PBEsol+DMFT at 600 K gives LiMn₂N₃ in No. 166 (double counting: following, bands: pbesol, kelvin: 600) a magnetic-ion contribution to the states at the poorer edge of the DMFT gap (0 if there is no gap or a wide band sets it) of 0.00 % and a DMFT average long-lived local moment per Mn atom of 1.30 μ_B.
hybrid DFT (HSE06) predicts that Cs7Sc4VS12 in P3m1 has an enthalpy of formation of -1.6 eV atom⁻¹.
DFT (r2SCAN) predicts that praseodymium trihydride in No. 62 has an enthalpy of formation of -0.6 eV atom⁻¹.
DFT (r2SCAN) predicts that a (11-22) slab of CaNi₂ in No. 191 (spin polarisation off) has an E_vac − EF of 3.3 eV.
In experiments on MnCoGa2 (Fm-3m), the saturation moment per atom is 0.335 μB (5 K, magnetometry). DFT (r2SCAN) predicts that MnCoGa₂ in No. 166 has a highest magnetic moment on any atom of 3.71 μ_B, a saturation magnetic polarisation Js of 0.00 T, an abs(P(EF)) of 0.00 % and an E(lowest non-FM order) − E(FM) of -67.8 meV per magnetic atom.
DFT (r2SCAN) predicts that EuPtTiTe₅ in No. 2 has an enthalpy of formation of -0.8 eV atom⁻¹.
r2SCAN+U predicts that AlRuVO₅ in No. 9 has a highest magnetic moment on any atom of 0.97 μ_B, a saturation magnetic polarisation Js of 0.00 T and an E(lowest non-FM order) − E(FM) of -34 meV per magnetic atom.
hybrid DFT (HSE06) predicts that YRhO₃ in No. 62 has a theoretical minimum direct band gap of 2.63 eV and a theoretical band gap with SOC of 2.61 eV.
r2SCAN+U gives Cr5Nb2W2O18 in P42nm a shear modulus of elasticity of 112 GPa and a Young's modulus of 289 GPa.
r2SCAN+rVV10 predicts that B₄AsP₃ in No. 215 has a magnetic moment per atom of 0.0 μB per atom.
DFT (r2SCAN) predicts that a (10-10) slab of TcMn₄Os₃ in No. 187 has an E_surf of 2.4 J/m².
DFT (r2SCAN) predicts that Sc₂GaN₃ in No. 31 has a mass per unit volume of 4.87 g/cm³, a formation energy with respect to competing phases of 49 meV/atom and an energy of cohesion of 5.83 eV atom⁻¹.
hybrid DFT (HSE06) gives LiWSbO₆ in No. 60 an average volume per atom of 11 Å³ per atom.
DFT (r2SCAN) gives Mo₃MnC₂ in No. 7 a mass per unit volume of 8.41 g/cm³, a formation energy with respect to competing phases of 25 meV/atom, an energy of cohesion of 5.99 eV atom⁻¹ and a DOS(EF) of 0.44 per eV per atom.
r2SCAN+U predicts that CuCrTiO₄ in No. 91 has an average volume per atom of 11 Å³ per atom.
r2SCAN+rVV10 predicts that Cu₂Ni₃S₄ in No. 122 has a mass per unit volume of 5.24 g/cm³, an energy of cohesion of 4.25 eV atom⁻¹ and a DOS(EF) of 0.501 per eV per atom.
DFT (r2SCAN) gives Nb6Mn6BeSi4C in P-62m an enthalpy of formation of -0.4 eV atom⁻¹.
DFT (r2SCAN) gives a (001) slab of Mn₄RhAl in No. 38 an E_surf of 1.9 J/m².
r2SCAN+DMFT at 600 K with a fixed double counting, paramagnetic predicts that CoNi7 in P-6m2 (double counting: fixed, bands: r2scan, kelvin: 600) has a paramagnetic DMFT band gap of 0.0 eV, a largest persistent on-site moment along one axis in the paramagnetic DMFT solution of 1.10 μ_B and a largest DMFT instantaneous on-site magnetic moment (z component) of 1.68 μ_B.
r2SCAN+rVV10 predicts that NiP₂Se₇ in No. 2 has an average volume per atom of 26 Å³ per atom.
HSEsol gives Mg₂SnGeP₄ in No. 82 an enthalpy of formation of -0.4 eV atom⁻¹.
DFT (r2SCAN) gives a (100) slab of Ti₃MnFe₂N in No. 227 an E_surf of 2.8 J/m².
DFT (PBEsol) gives a (10-1) slab of Fe₂AsP in No. 11 an E_surf of 1.8 J/m².
DFT (r2SCAN) gives La2CoN3 in Immm an average volume per atom of 15 Å³ per atom.
DFT (r2SCAN) gives a (110) slab of Nb₂VCrAs₄ in No. 10 an E_surf of 1.2 J/m².
DFT (r2SCAN) predicts that a (110) slab of Ni₃Pd₂Cu in No. 123 has an E_surf of 1.9 J/m².
hybrid DFT (HSE06) gives LaNi₆Cr₇O₁₈ in No. 148 a magnetic moment per atom of 0.0 μB per atom.
DFT (r2SCAN) gives Nb₇O₈ in No. 65 (element: Li) a mean lithium binding energy at interstitial sites of 1.02 eV, an average lithium insertion voltage of 1.02 V, a volume increase of the Li-filled structure relative to the unfilled host of 3.0 % and a ΔE vs. competing phases (Li-filled host) of 93 meV/atom.
DFT (r2SCAN) predicts that ScRhB in No. 51 has an average volume per atom of 13 Å³ per atom.
DFT (r2SCAN) predicts that Fe₃Ir₄B in No. 194 has an average volume per atom of 13 Å³ per atom.
DFT (r2SCAN) predicts that BaZrWN₄ in No. 19 has a mass per unit volume of 6.84 g/cm³, a formation energy with respect to competing phases of 3 meV/atom and an energy of cohesion of 6.17 eV atom⁻¹.
DFT (r2SCAN) gives Hf₃Mn₂GaN in No. 74 (remark: the magnetic order is undecided) a highest magnetic moment on any atom of 3.36 μ_B, a saturation magnetic polarisation Js of 0.00 T, an abs(P(EF)) of 0.00 % and an E(lowest non-FM order) − E(FM) of -86.6 meV per magnetic atom.